Simulation summary

Task: estimate the PBE+U result for PbFeO(BO3) (space group Pnma).
Answer: isotropic shear modulus 28.7 GPa, isotropic Young's modulus 73.0 GPa, isotropic Poisson's ratio 0.272, elastic constant C11 43.8 GPa, elastic constant C12 33.3 GPa and elastic constant C13 52.4 GPa

As measured, Zn (P63/mmc) has a shear modulus of 41.9 GPa (hcp, polycrystal, 293 K), a Young's modulus of 104.5 GPa (hcp), a Poisson's ratio of 0.25 (298 K), a C11 of 165 GPa (hcp (Mg type), single crystal), a C12 of 34.2 GPa (hcp) and a C13 of 50.1 GPa (hcp).
Task: estimate the optB86b-vdW result for hcp Zn (space group P63/mmc).
Answer: isotropic shear modulus 40.5 GPa, isotropic Young's modulus 102 GPa, isotropic Poisson's ratio 0.260, elastic constant C11 189 GPa, elastic constant C12 52.7 GPa and elastic constant C13 49.1 GPa

Measurements on Lu (P63/mmc) find a shear modulus of 27.2 GPa (hcp, 300 K), a Young's modulus of 68.4 GPa (hcp), a Poisson's ratio of 0.261 (298 K), a C11 of 88.96 GPa (hcp, single crystal, 147.4 K), a C12 of 32 GPa (single crystal) and a C13 of 28 GPa (hcp, single crystal, 300 K, adiabatic).
Task: estimate the BEEF-vdW result for hexagonal close-packed Lu.
Answer: isotropic shear modulus 31.7 GPa, isotropic Young's modulus 77.6 GPa, isotropic Poisson's ratio 0.224, elastic constant C11 90.9 GPa, elastic constant C12 29.1 GPa and elastic constant C13 21.4 GPa

As measured, ErVO4 (I41/amd) has a C11 of 256.6 GPa (Brillouin scattering), a C12 of 53 GPa (Brillouin scattering) and a C13 of 79 GPa (Brillouin scattering).
Q: What does rev-vdW-DF2 give for ErVO4 (space group I41/amd)?
A: The isotropic shear modulus is 54.0 GPa, the isotropic Young's modulus is 144 GPa, the isotropic Poisson's ratio is 0.332, the elastic constant C11 is 262 GPa, the elastic constant C12 is 52.9 GPa and the elastic constant C13 is 87.6 GPa.

Q: What does PBE0 give for smithsonite (ZnCO3) (space group R-3c)?
A: The isotropic shear modulus is 55.3 GPa, the isotropic Young's modulus is 145 GPa, the isotropic Poisson's ratio is 0.312, the elastic constant C11 is 256 GPa, the elastic constant C12 is 115 GPa and the elastic constant C13 is 77.2 GPa.

Experimentally, BaO (Fm-3m) has a shear modulus of 36.7 GPa, a Poisson's ratio of 0.282 (rock salt, 280 K, adiabatic, Hill average of single-crystal constants, ultrasonic pulse), a C11 of 122 GPa (cubic, single crystal, 298 K) and a C12 of 48.1 GPa (single crystal, 293 K, ultrasonic).
Task: estimate the RPBE result for rock-salt BaO (space group Fm-3m).
Answer: isotropic shear modulus 32.4 GPa, isotropic Young's modulus 82.7 GPa, isotropic Poisson's ratio 0.276, elastic constant C11 98.3 GPa, elastic constant C12 43.1 GPa and elastic constant C13 43.1 GPa

Measurements on MgO (Fm-3m) find a shear modulus of 130.8 GPa (periclase, single crystal, 298 K, Hill average from single-crystal moduli), a Young's modulus of 310 GPa (at room temperature, on a single crystal), a Poisson's ratio of 0.18 (295 K, Voigt-Reuss-Hill average of measured elastic constants), a C11 of 297.08 GPa (single crystal, 298 K) and a C12 of 93 GPa (periclase, single crystal, 298 K, adiabatic).
Q: What does revPBE give for rock-salt MgO?
A: The isotropic shear modulus is 111 GPa, the isotropic Young's modulus is 264 GPa, the isotropic Poisson's ratio is 0.188, the elastic constant C11 is 248 GPa, the elastic constant C12 is 87.0 GPa and the elastic constant C13 is 87.0 GPa.

Q: What does DFT-LDA give for PbBrF (space group P4/nmm)?
A: The isotropic shear modulus is 21.6 GPa, the isotropic Young's modulus is 57.6 GPa, the isotropic Poisson's ratio is 0.333, the elastic constant C11 is 90.1 GPa, the elastic constant C12 is 50.5 GPa and the elastic constant C13 is 47.4 GPa.